{"compound": "NbPdGa", "space_group": "I4mm", "method": "r2SCAN+SOC", "volume [Å³/atom]": 15.5}
{"compound": "AgInGeSe4", "space_group": "I-4", "system": "+0.5% uniaxial strain along [001]", "method": "r2SCAN-L", "volume [Å³/atom]": 26.9}
{"compound": "CaCu2Se2", "space_group": "C2/m", "method": "DFT-PBEsol", "volume [Å³/atom]": 18.9}
{"compound": "KRb2P", "space_group": "Fm-3m", "method": "hybrid DFT (HSE06)", "volume [Å³/atom]": 35.3}
{"compound": "SnPbAuI7", "space_group": "P1", "method": "DFT-PBEsol", "volume [Å³/atom]": 37.3}
{"compound": "GaAl2P3", "space_group": "Imm2", "method": "DFT-PBEsol", "volume [Å³/atom]": 20.3}
{"compound": "Sr3CaSe4", "space_group": "Cmmm", "method": "DFT (r2SCAN)", "volume [Å³/atom]": 29.7}
{"compound": "Sn7Se2Te5", "space_group": "C2/m", "method": "DFT (r2SCAN)", "volume [Å³/atom]": 30.9}
{"compound": "ordered ZrPtGe0.5Sn0.5", "space_group": "R3m", "method": "DFT-PBEsol", "volume [Å³/atom]": 20.2}
{"compound": "CuSi2P3", "space_group": "Imm2", "system": "(100)-plane biaxial strain: -2%", "method": "DFT (r2SCAN)", "volume [Å³/atom]": 17.3}
{"compound": "Rh3Si", "space_group": "P4/mmm", "method": "DFT (r2SCAN)", "remark": "doubtful", "volume [Å³/atom]": 13.3}
{"compound": "D022 MoNi3", "space_group": "I4/mmm", "method": "EAM (force field)", "volume [Å³/atom]": 11.9, "experiment": "MoNi3 (Pmmn): volume = 11.90 Å³/atom (diffraction)"}
{"compound": "ordered InP0.5As0.5", "space_group": "R3m", "method": "DFT-PBEsol", "volume [Å³/atom]": 26.8}
{"compound": "W2GeC", "space_group": "P63/mmc", "method": "DFT (r2SCAN)", "volume [Å³/atom]": 13.3}
{"compound": "ordered BaAl1.5In0.5Se2Te2", "space_group": "Pm", "method": "DFT-PBEsol", "volume [Å³/atom]": 32.0}
{"compound": "IrRhZnAl", "space_group": "F-43m", "system": "(110)-plane biaxial strain: -0.8%", "method": "SevenNet-l3i5 (machine-learned potential)", "volume [Å³/atom]": 13.7}
{"compound": "MgPt3Ag2", "space_group": "P-3m1", "method": "hybrid DFT (HSE06)", "volume [Å³/atom]": 16.0}
{"compound": "Ca2MgSe3", "space_group": "P-3m1", "method": "DFT-PBEsol", "volume [Å³/atom]": 23.5}
{"compound": "CdPt2Si2", "space_group": "C2/m", "method": "r2SCAN+rVV10", "volume [Å³/atom]": 16.8}
{"compound": "BaCuInSn2", "space_group": "Imm2", "method": "r2SCAN+SOC", "volume [Å³/atom]": 26.6}
{"compound": "HfTaAlC", "space_group": "P-6m2", "method": "DFT-PBEsol", "volume [Å³/atom]": 15.0}
{"compound": "Cd2Al", "space_group": "Cmmm", "method": "DFT (r2SCAN)", "volume [Å³/atom]": 20.2}
{"compound": "ZnPdCu2", "space_group": "P4/mmm", "method": "hybrid DFT (HSE06)", "volume [Å³/atom]": 13.1}
{"compound": "ZnIn2", "space_group": "Cmmm", "method": "DFT (r2SCAN)", "volume [Å³/atom]": 22.3}